DFT results

delta′-NbN (P6₃/mmc), optimized at 1.5 GPa, initially NiAs-type
functional: r²SCAN
volume: 11 Å³ per atom
lab value: NbN (P63/mmc) at ambient pressure: volume 10.55 Å³/atom (diffraction)

In1 S1 Sb1 Te2 (Cm)
functional: PET-MAD-S 1.6 (machine-learned potential)
volume: 30 Å³ per atom

Al3 In4 N1 P6 (R3m)
functional: PET-OMat-S (machine-learned potential)
volume: 22 Å³ per atom

Al5 Co4 Ir1 (P4/mmm)
functional: BLYP
volume: 13 Å³ per atom

Pd3Ge (I4/mcm), at 9 GPa
functional: PBEsol
volume: 14 Å³ per atom

Al3 Ru3 Ti2 (R-3m)
functional: PET-OMat-S (machine-learned potential)
volume: 15 Å³ per atom

Cu1 La3 S7 Zr1 (P6₃)
functional: PET-MAD-S 1.6 (machine-learned potential)
remark: doubtful
volume: 24 Å³ per atom

Cd1 Pb1 Te2 (Amm2)
functional: rev-vdW-DF2
volume: 32 Å³ per atom

keatite (SiO₂) (P4₃2₁2), -0.75% [001] uniaxial strain
functional: PBEsol
volume: 14 Å³ per atom
lab value: unstrained SiO2 (P43212): volume 13.22 Å³/atom (293 K, diffraction)

Ga7 N6 Sb1 (R3m)
functional: PBEsol
volume: 13 Å³ per atom

C₆H₁₆O₁₄ (P-1), under 0.5 GPa pressure
functional: PET-OMAD-S+D3(BJ) (machine-learned potential)
volume: 7 Å³ per atom
lab value: C6H16O14 (P-1) at ambient pressure: volume 7.50 Å³/atom (295 K, diffraction)

Ba2 Os1 P2 (I4/mmm), under 4 GPa pressure
functional: PET-OMat-S (machine-learned potential)
volume: 29 Å³ per atom

Nb3 O8 V1 (Pmmm), -0.8% [100] uniaxial strain
functional: PBEsol
remark: doubtful
volume: 11 Å³ per atom

C12H8N2Te4 (P-1)
functional: rVV10
volume: 13 Å³ per atom

Pt3 Ti2 (Cmcm)
functional: PET-MAD-S 1.6 (machine-learned potential)
volume: 16 Å³ per atom

Ge2 Hf1 Ni2 (I4/mmm)
functional: SevenNet-l3i5 (machine-learned potential)
volume: 15 Å³ per atom

La1 O6 Pt1 Sb1 (P-31c)
functional: SevenNet-0 (machine-learned potential)
volume: 14 Å³ per atom

O4 Ti1 Zn2 (I4/mmm)
functional: HSE06
volume: 11 Å³ per atom
lab value: O4 Ti1 Zn2 (P4322): volume 10.81 Å³/atom (diffraction)

CaIr2In7 (I4/mmm)
functional: HSE06
volume: 23 Å³ per atom

Co1 La2 Mg1 O6 (R-3), -0.8% [0001] uniaxial strain
functional: CHGNet 0.3.0 (machine-learned potential)
volume: 12 Å³ per atom

As3 S2 Te2 (C2/m)
functional: r²SCAN
volume: 27 Å³ per atom

Cd2 Hg1 Mg3 Se6 (P3m1), under 4 GPa pressure
functional: HSE06
volume: 26 Å³ per atom

Ba1 Na2 S3 Se1 Si1 (P1)
functional: r²SCAN
volume: 25 Å³ per atom

LaAgO3 (Pm-3m)
functional: SevenNet-l3i5 (machine-learned potential)
volume: 14 Å³ per atom